Calculated properties

| formula | space group | case | experimental value | functional | remark | result |
|---|---|---|---|---|---|---|
| chromium diboride | P6_3/mmc, #194 | - | CrB2 (P6/mmm): bulk modulus 230 GPa (powder, high-pressure X-ray diffraction) | r²SCAN+rVV10 | - | bulk modulus 301 GPa |
| Ga7P4Sb3 | Cm, #8 | 33% unlike-species pairs, Cm ordering | - | DFT-PBEsol | - | theoretical smallest direct gap 0.212 eV |
| ordered Sn0.125Si0.375Ge0.5 | I-42m, #121 | - | - | PET-MAD-S 1.6 (machine-learned potential) | - | energy relative to the I212121 order 2.315 meV/atom |
| ordered AlP0.75As0.25 | R3m, #160 | under +6.75% shear between [1-100] and [0001] | - | BLYP | - | hole mass (harmonic mean over directions) 0.326 m_e; energy relative to the unstrained cell 13.94 meV/atom; shear stress 2.970 GPa |
| lead(II) oxide | - | nanosheet, in-plane εxx = εyy = +1% | - | AM05 | without LO-TO splitting | highest zone-center phonon 457 cm⁻¹ |
| GaAl2BAs4 | Cm, #8 | +1.6% [100] uniaxial strain | - | GFN1-xTB (tight binding) | - | volume 20.0 Å³ per atom |
| magnesium oxide | R-3m, #166 | - | - | DFT-PBE | - | hole mass (harmonic mean over directions) 1.522 m_e |
| CdSnSe2 | P-6m2, #187 | under 6 GPa | - | DFT (LDA) | - | density of states within about 0.2 eV of the Fermi level 0.448 states/eV per atom |
| gamma-silicon nitride | - | - | Si3N4 (P63/m): volume 10.39 Å³/atom (200 K, diffraction) | DFT-PBEsol | - | volume 8.3 Å³ per atom |
| KLaSn2O6 | P4/mmm, #123 | - | - | DFT-PBE | - | volume 13.9 Å³ per atom |
| zinc-blende ZnSe | F-43m | -1% uniaxial strain along [111] | unstrained ZnSe (F-43m): band gap 2.67 eV (300 K, direct) | B3PW91 | - | theoretical smallest direct gap 2.510 eV |
| Hf3SnO8 | Amm2 | - | - | DFT-PBEsol | - | hole mass (harmonic mean over directions) 1.465 m_e |
| KBiSn2O6 | Amm2 | -2% uniaxial strain along [010] | - | DFT-PBE | - | hole mass (harmonic mean over directions) 1.614 m_e; energy relative to the unstrained cell 3.342 meV/atom; uniaxial stress, positive in tension -3.574 GPa |
| MnFe2Co4Ni5 | Pmm2, #25 | +0.8% (001) biaxial strain | - | MACE-MPA-0 (machine-learned potential) | - | volume 11.3 Å³ per atom |
| W4VN5 | I4/m, #87 | - | - | SevenNet-l3i5 (machine-learned potential) | - | formation energy -0.21 eV per atom |
| Mo6Mn4Ru5 | P42/mnm | - | - | DFT-PBE | - | formation energy 0.05 eV per atom |
| CaZn2Sb2 | P-3m1, #164 | - | - | PET-OMAD-S (machine-learned potential) | - | formation energy -0.44 eV per atom |
| Sn2GeSeTe2 | P3m1, #156 | - | - | DFT-PBE | - | volume 29.9 Å³ per atom |
| wurtzite beryllium telluride | P6_3mc, #186 | - | - | MACE-MPA-0 (machine-learned potential) | - | formation energy -0.39 eV per atom |
| In2NP | Pmc21 | +2% uniaxial strain along [100] | - | r²SCAN+rVV10 | without LO-TO splitting | highest zone-center phonon 526 cm⁻¹ |
| Y4Fe2CoIn16 | P4/mmm | - | - | DFT-PBE | - | lattice constant a 6.588 Å; lattice constant c 12.31 Å |
| InAlSb2 | P-4m2 | +1% uniaxial strain along [100] | - | PBE+D3(BJ) | - | hole mass (harmonic mean over directions) 0.079 m_e; energy relative to the unstrained cell 0.670 meV/atom; uniaxial stress, positive in tension 0.658 GPa |
| FeCo2 | R3m, #160 | (10-10)-plane biaxial strain: +3%, cell clamped out of plane | - | SevenNet-l3i5 (machine-learned potential) | - | energy relative to the unstrained cell 29.86 meV/atom; mean in-plane stress, positive in tension 12.26 GPa |
| ordered In0.75Ga0.25P0.25As0.75 | Pm, #6 | - | - | PET-MAD-S 1.6+D3(BJ) (machine-learned potential) | - | volume 25.9 Å³ per atom |
| VW2CN2 | P3m1, #156 | under 2 GPa | - | DFT-r2SCAN | - | lattice constant a 3.048 Å; lattice constant c 17.38 Å; density 10.90 g/cm³; mean distance to the nearest neighbour 1.925 Å |
| HfTi4Se10 | P-3m1 | -1.5% biaxial strain in the (0001) plane | - | PBE+D3(BJ) | - | strain normal to the (0001) plane 0.692 % |
| Ba2ZrPbO6 | P4/mmm | - | - | DFT-r2SCAN | - | formation energy -2.81 eV per atom |
| Co2PtSi6 | Immm | -1.5% biaxial strain in the (100) plane | - | PET-OMat-S (machine-learned potential) | - | volume 13.7 Å³ per atom |
| ordered Ga0.25Al0.75N | Pm, #6 | (010)-plane biaxial strain: +2%, cell clamped out of plane | - | DFT-r2SCAN | - | electron effective mass 0.27 electron masses |
| L10 MnGa | - | under 9 GPa | - | AM05 | - | magnetic moment 1.20 μB per atom |
| MnFe2Ni3 | P4/mmm, #123 | - | - | PET-OMat-S (machine-learned potential) | - | shear modulus (Hill average) 77.21 GPa; Young's modulus (Hill average) 198.4 GPa; elastic constant C11 274.5 GPa; elastic constant C12 19.28 GPa; elastic constant C13 145.9 GPa; elastic constant C33 273.4 GPa |
| ThZnSe3 | Cmcm, #63 | in the unit cell of ThMnSe3 | - | DFT-PBEsol | - | mean distance to the nearest neighbour 2.678 Å; mean distance from the Zn site to its 6 nearest neighbours 2.643 Å |